According to DFT (PBEsol), chalcopyrite AgInS2 [I-42d] has a V/N of 23.8 Å³ per atom. In experiments on it, the volume is 24.16 Å³/atom (diffraction).